Calculated properties

compound	space group	case	functional	remark	result	lab value
MoReS2Te2	Imm2, no. 44	+1% biaxial strain in the (010) plane	r2SCAN	-	mean density of states in a window of roughly ±0.4 eV centred on EF 0.390 states/eV per atom; strain energy 1.864 meV per atom; average in-plane normal stress (+ tensile, − compressive) 1.259 GPa	-
AlBAs2	Cm, no. 8	+1.5% biaxial strain in the (001) plane	PBEsol	-	mean density of states in a window of roughly ±0.4 eV centred on EF 0.164 states/eV per atom; strain energy 3.011 meV per atom; average in-plane normal stress (+ tensile, − compressive) 1.618 GPa	-
CeC3O6H3	R3m, no. 160	+1% biaxial strain in the (0001) plane	PBEsol	doubtful	mean density of states in a window of roughly ±0.4 eV centred on EF 0.504 states/eV per atom	-
TiPtNi2Si8	Cmmm, no. 65	-	WC	-	mean density of states in a window of roughly ±0.4 eV centred on EF 0.415 states/eV per atom	-
WMo2N3	C2/m, no. 12	C2/m order with 33% unlike pairs	optB88-vdW	-	mean density of states in a window of roughly ±0.4 eV centred on EF 0.467 states/eV per atom	-
Ge5S7Se3	P3m1, no. 156	-	r2SCAN+D3(BJ)	-	mean density of states in a window of roughly ±0.4 eV centred on EF 0.121 states/eV per atom	-
TiHf2VO8	Pmmm	on the lattice of TiHf2NbO8	PBE	-	mean density of states in a window of roughly ±0.4 eV centred on EF 0.200 states/eV per atom; spin polarisation near the Fermi level 98.95 %; maximum local spin moment 1.180 μB	-
HfTiV2O8	Cmm2	-2.4% uniaxial strain along [100]	PBE	-	mean density of states in a window of roughly ±0.4 eV centred on EF 0.339 states/eV per atom; maximum local spin moment 1.275 μB; strain energy 6.307 meV per atom; longitudinal stress in uniaxial tension (+) or compression (−) -7.334 GPa	-
InMnO3	Pnma	-	PBE	-	mean density of states in a window of roughly ±0.4 eV centred on EF 0.201 states/eV per atom; spin polarisation near the Fermi level 61.39 %; maximum local spin moment 3.657 μB	InMnO3 (P63cm): ordered moment 3.25 μB (for Mn, at 1.5 K, by neutron diffraction, on a powder)
MgCo6Ge6	P6/mmm	+3% biaxial strain in the (0001) plane	PBE	-	mean density of states in a window of roughly ±0.4 eV centred on EF 0.578 states/eV per atom	-
Hf3AlC2 MAX phase	-	-	LDA	-	mean density of states in a window of roughly ±0.4 eV centred on EF 0.259 states/eV per atom	-
hexagonal copper(II) selenide	-	-2% uniaxial strain along [0001]	PBE+D4	-	mean density of states in a window of roughly ±0.4 eV centred on EF 0.350 states/eV per atom	-
Ta3Se2	Aem2, no. 39	on the lattice of Ta3S2	PBE	-	mean density of states in a window of roughly ±0.4 eV centred on EF 0.183 states/eV per atom	-
TiVCo2Si2	Pmc2_1, no. 26	-2.4% uniaxial strain along [001]	PBE	-	mean density of states in a window of roughly ±0.4 eV centred on EF 0.801 states/eV per atom; strain energy 5.487 meV per atom; longitudinal stress in uniaxial tension (+) or compression (−) -5.705 GPa	-
La2Ni8AlGa	P-6m2	-	r2SCAN	-	mean density of states in a window of roughly ±0.4 eV centred on EF 0.639 states/eV per atom	-
ReSeTe	Pm, no. 6	-	r2SCAN+rVV10	-	mean density of states in a window of roughly ±0.4 eV centred on EF 0.418 states/eV per atom	-
HfNbO4	P21212	on the lattice of HfTiO4	LAK	-	mean density of states in a window of roughly ±0.4 eV centred on EF 0.471 states/eV per atom	-
La2Ni7	R-3m, no. 166	+2% biaxial strain in the (0001) plane, other dimensions held	PBE	-	mean density of states in a window of roughly ±0.4 eV centred on EF 0.988 states/eV per atom	-
Au4CuAgSn6	P3m1, no. 156	-	rSCAN	-	mean density of states in a window of roughly ±0.4 eV centred on EF 0.320 states/eV per atom	-
Mn3C	Pnma	-	LDA	-	mean density of states in a window of roughly ±0.4 eV centred on EF 1.125 states/eV per atom	-
FePtNi6	Cmcm, no. 63	+1.5% biaxial strain in the (010) plane	r2SCAN	-	mean density of states in a window of roughly ±0.4 eV centred on EF 0.883 states/eV per atom; spin polarisation near the Fermi level -64.91 %; maximum local spin moment 3.177 μB	-
ZrNb5N6	Cmmm, no. 65	-	LDA	-	mean density of states in a window of roughly ±0.4 eV centred on EF 0.457 states/eV per atom	-
MgAl	R-3m, no. 166	-	LDA	-	mean density of states in a window of roughly ±0.4 eV centred on EF 0.416 states/eV per atom	-
Sn7Si5	P3m1, no. 156	-1% biaxial strain in the (0001) plane	PBEsol	-	mean density of states in a window of roughly ±0.4 eV centred on EF 0.147 states/eV per atom; average in-plane normal stress (+ tensile, − compressive) -1.069 GPa	-
HfTi4Se10	P-3m1, no. 164	-3.6% biaxial strain in the (0001) plane	optB88-vdW	-	mean density of states in a window of roughly ±0.4 eV centred on EF 0.289 states/eV per atom; strain energy 26.25 meV per atom; average in-plane normal stress (+ tensile, − compressive) -5.157 GPa	-
Ta2Si2CGe3	Cmm2, no. 35	-	PBEsol	doubtful: the cell's symmetry or starting geometry may have kept it from a lower structure	mean density of states in a window of roughly ±0.4 eV centred on EF 0.451 states/eV per atom	-
HfTi2C3	C2/m	+2% uniaxial strain along [100]	PBE	-	mean density of states in a window of roughly ±0.4 eV centred on EF 0.165 states/eV per atom; strain energy 5.096 meV per atom; longitudinal stress in uniaxial tension (+) or compression (−) 8.017 GPa	-
NbW4GeSi9	I4mm	-	PBE	-	mean density of states in a window of roughly ±0.4 eV centred on EF 0.205 states/eV per atom	-
AuGa4	Ccce, no. 68	-	r2SCAN	-	mean density of states in a window of roughly ±0.4 eV centred on EF 0.327 states/eV per atom	-
Co3NiSi4	P21	-	PBE	doubtful: the average over energy may be far from the value at the Fermi level itself, and can even change the other way	mean density of states in a window of roughly ±0.4 eV centred on EF 0.371 states/eV per atom	-
Ti2SnMoS8	P3m1, no. 156	-	PBE+D3(BJ)	-	mean density of states in a window of roughly ±0.4 eV centred on EF 0.307 states/eV per atom	-
ZrNb4VN6	P3m1, no. 156	at 8 GPa	LDA	-	mean density of states in a window of roughly ±0.4 eV centred on EF 0.522 states/eV per atom	-